Simulation summary

## potassium lithium tin bromide KLiSn2Br6 (R3)
DFT-LDA results
calculated band gap: 2.4 eV

## β-cristobalite silica (I-42d), ε_biax = +3% in the (100) plane
DD-RSH-CAM results
calculated band gap: 10.9 eV
observed: unstrained SiO2 (phase not stated): band gap 9.0 eV (indirect)

## tin cadmium selenide SnCd4Se5 (I-4)
SG4 results
calculated band gap: 1.3 eV

## Sc3C2 (R-3m)
r2SCAN meta-GGA results
calculated band gap: 0.0 eV

## SnGe4Si (Cm)
r2SCAN meta-GGA results
calculated band gap: 0.3 eV

## ScNaS2 (R-3m)
r2SCAN meta-GGA results
calculated band gap: 2.1 eV

## magnesium zirconium nitride MgZrN2 (R-3m), ε_biax = -1% in the (0001) plane
HSE06 hybrid DFT results
calculated band gap: 2.0 eV

## scandium gallium nitride Sc4GaN5 (Immm)
HSE06 hybrid DFT results
calculated band gap: 1.5 eV

## indium gallium aluminum antimonide InGaAlSb3 (C222_1)
r2SCAN meta-GGA results
calculated band gap: 0.7 eV

## hexagonal diamond silicon
HSE06 hybrid DFT results
calculated band gap: 1.0 eV
observed: band gap 1.2 eV (4-layer polytype, optical transmission)

## magnesium palladium oxide MgPdO3 (R-3)
DD-r2SCANH results
calculated band gap: 3.2 eV

## Cd4Se3S (Amm2)
HSE06 hybrid DFT results
calculated band gap: 1.7 eV

## AlBP2 (P3m1), +1% uniaxial strain along [11-20]
SCAN0 results
calculated band gap: 2.0 eV

## CuPt-ordered InAlP2 (R3m), at 3 GPa
Hartree-Fock results
calculated band gap: 7.4 eV
observed: Al0.5In0.5P (alloy, F-43m): smallest direct gap 2.69 eV (film, 5 K)

## tin carbide (SnC) (P4_2/mnm)
rSCAN results
calculated band gap: 1.3 eV

## scandium indium oxide ScIn3O6 (Pmn2_1)
GW (G₀W₀@r2SCAN) results
calculated band gap: 2.7 eV

## PtRh3 intermetallic (Pmm2), with the lattice vectors of PtAu3
HSE12s results
calculated band gap: 0.0 eV

## magnesium cadmium oxide Mg2CdO3 (P-3m1), pressurized to 6 GPa
r2SCAN+rVV10 results
calculated band gap: 2.9 eV

## selenium trioxide (SeO3) (Pnna)
DSH results
calculated band gap: 4.0 eV

## copper zinc hafnium selenide Cu2ZnHfSe4 (I-4)
HSE06 hybrid DFT results
calculated band gap: 2.1 eV

## InGa2B2Sb5 (R3m)
HSE06 hybrid DFT results
remark: doubtful
calculated band gap: 0.3 eV

## Sn7STe6 (R-3m)
r2SCANh results
calculated band gap: 0.3 eV

## Hf3S4Te2 (P-3m1)
LDA (VWN) results
calculated band gap: 0.0 eV

## Nb4Ni4SiGe3 (I4mm), -0.75% [110] uniaxial strain
HSE06 hybrid DFT results
calculated band gap: 0.0 eV

## Si2MoWO10 (P-1)
DFT-LDA results
calculated band gap: 2.1 eV

## titanium zirconium carbide TiZr5C3 (R3), with the lattice vectors of TiTa5C3
r2SCAN+SOC results
calculated band gap: 0.0 eV

## TaInSeCl4 (C2)
DD-r2SCANH results
calculated band gap: 3.0 eV

## Sr2Lu2Cu2Se3S3 (Cm), -1.5% [010] uniaxial strain
HSE03+SOC results
calculated band gap: 1.7 eV

## rubidium potassium cadmium antimonide RbKCd2Sb2 (P-3m1)
HSE06 hybrid DFT results
calculated band gap: 0.7 eV

## SnPtS4 (P-3m1), at 0.5 GPa
rev-vdW-DF2 results
calculated band gap: 0.5 eV

## Pb3Sn3Se2Te4 (C2/m)
DFT-LDA results
calculated band gap: 0.0 eV

## lanthanum yttrium aluminum oxide La2YAlO6 (R-3)
HSE06 hybrid DFT results
calculated band gap: 6.2 eV